Computed values

We ran PBEsol on Cu2AlBSe4 [I-4, tetragonal] and found that its average volume per atom is 19 A^3/atom. In experiments on CuInSe2 (I-42d), the volume is 24.24 Å³/atom (diffraction). We ran HSE06 on chalcopyrite CuInSe2 and found that its average volume per atom is 25 A^3/atom.